Computed values

tolbachite (Cl₂Cu)
functional: HSE06
computed band gap: 2.92 eV

Ag₂CdS₄Ti [Pmn2₁]
functional: HSE06
computed band gap: 2.26 eV

Cs2YAlO4 [Pca21]
functional: HSE06
computed band gap: 5.17 eV

MoTe2 [P63/mmc]
functional: HSE06+D3
computed band gap: 1.10 eV
measured: band gap 1.0 eV (2H)

AsLa₂LiO₆ [C2]
functional: HSE06
computed band gap: 5.56 eV

CaO₁₂P₄V [C2/c]
functional: r2SCAN+U
computed band gap: 2.99 eV

Ge₃O₂₅P₆Si₂ [P3̄1c]
functional: HSE06
computed band gap: 6.59 eV

BrCu₂I₂Rb [Imm2]
functional: r2SCAN+rVV10
computed band gap: 2.05 eV

BCF₄NO₃ [P2₁/m]
functional: HSE06
computed band gap: 4.63 eV

MoO₃ [Amm2]
functional: an optimally tuned hybrid with spin-orbit coupling
computed band gap: 3.02 eV
measured: MoO3 (α, orthorhombic): band gap 3.0 eV (bulk, approximate value)

C₂Hf₂SnTi [P6₃/mmc]
functional: r²SCAN
computed band gap: 0.00 eV

CaO₂ [C2/c]
functional: HSE06
computed band gap: 5.17 eV

defect chalcopyrite Ga₂S₄Zn
functional: r²SCAN
computed band gap: 2.91 eV

PbSeSnTe [R3m]
functional: r2SCAN+rVV10
remark: without spin-orbit coupling
computed band gap: 0.29 eV

monazite-type O₄PY
functional: r²SCAN
computed band gap: 6.39 eV
measured: O4PY (I41/amd): optical gap 8.55 eV (powder, 7 K, exciton peak in VUV luminescence excitation spectrum)

AlN [F-43m]
functional: DD-r2SCANH
computed band gap: 5.59 eV
measured: band gap 5.34 eV (zinc blende, indirect)

CuK₂S₂Se₂V [Fdd2]
functional: HSE06
computed band gap: 2.08 eV

Bi₃K₈O₂₄Ta₅ [Pm3̄m]
functional: HSE06
computed band gap: 2.24 eV

As₂Mg₂Zn [I4₁/acd]
functional: HSE06
computed band gap: 1.60 eV

ZrMoC2 [R3m]
functional: HSE06
computed band gap: 0.00 eV

U2Ni2In [P4/mbm]
functional: r²SCAN
computed band gap: 0.00 eV

B8 MgTe
functional: r2SCAN+rVV10
computed band gap: 1.34 eV
measured: MgTe (F-43m): band gap 3.6 eV

Dy₆O₁₂Sb [R3̄]
functional: HSE06
remark: 4f levels left out
computed band gap: 1.59 eV

inverse perovskite Ba₃OSi
functional: HSE06
computed band gap: 0.60 eV
measured: band gap 0.62 eV (orthorhombic inverse perovskite, ceramic, 300 K, diffuse reflectance)

orthorhombic GeN₂Zn [Pna2₁]
functional: HSE06
computed band gap: 3.28 eV
measured: band gap 3.3 eV (orthorhombic, direct)

S₄Sc₂Sr [Pnma]
functional: HSE06
computed band gap: 2.29 eV

irarsite (IrAsS) [P213]
functional: HSE06
computed band gap: 2.43 eV

O₈PdV₂Zn₂ [P1̄]
functional: r²SCAN
computed band gap: 1.50 eV

CsGa3S5 [P21/c]
functional: DD-r2SCANH with spin-orbit coupling
computed band gap: 4.90 eV

As₂GeZn [P4̄2c]
functional: HSE06
computed band gap: 0.23 eV
measured: As2GeZn (chalcopyrite, I-42d): band gap 1.16 eV

rock salt BaO
functional: DD-r2SCANH with spin-orbit coupling
computed band gap: 4.29 eV
measured: band gap 4.2 eV (single crystal)

Al₃KP₄Sn [P3m1]
functional: HSE06
computed band gap: 1.53 eV